tetragonal barium lanthanum silver oxide (Ba2LaAg3O6) (P4/mmm) / PW91 (remark: doubtful: it includes the strain energy of another functional's geometry) / formation enthalpy: -1.71 eV atom⁻¹
TiAl3-type VPt3 / DFT-PBEsol / mass density: 18.33 g cm⁻³ / mean nearest-neighbour distance: 2.716 Å / unit cell dimension a: 3.841 Å / c lattice constant: 7.813 Å / mean Pt-site bond distance (CN = 12): 2.731 Å; vs measured: a = 3.86 Å (TiAl3 type (DO22))
rhombohedral scandium aluminum indium nitride (Sc8AlInN10) (R-3m) / DFT (LDA) (remark: doubtful: the gap is so narrow that the bands may be inverted) / effective mass of electrons: 0.31 m_0
WZ GaAs / DFT-PBE / unit cell dimension a: 4.052 Å / c lattice constant: 6.675 Å / mass density: 5.062 g cm⁻³ / mean nearest-neighbour distance: 2.485 Å; vs measured: a = 3.989, c = 6.564 Å (powder); GaAs (phase not stated): density 5.34 g/cm³ (single crystal, 4 K)
NaCl-type BaSe / PET-OMat-S (machine-learned potential) / atomic volume: 37.4 Å3/atom; vs measured: volume 35.94 Å³/atom (diffraction)
tetragonal Cd3STe2 (I-4m2), +2% biaxial strain in the (100) plane / PW91 / energy relative to the unstrained structure: 5.392 meV atom⁻¹ / ⟨σ_∥⟩ (tension positive): 1.312 GPa
rhombohedral lithium tantalum niobium oxide (Li2TaNbO6) (R3), +2.4% uniaxial strain along [0001] / HSE06@PBE / calculated bandgap energy: 5.42 eV
monoclinic sodium tin sulfide (Na6Sn2S7) (C2/c), -0.75% biaxial strain in the (100) plane / DFT-PBE / atomic volume: 25.6 Å3/atom; vs measured: unstrained Na6Sn2S7 (C2/c): volume 24.72 Å³/atom (diffraction)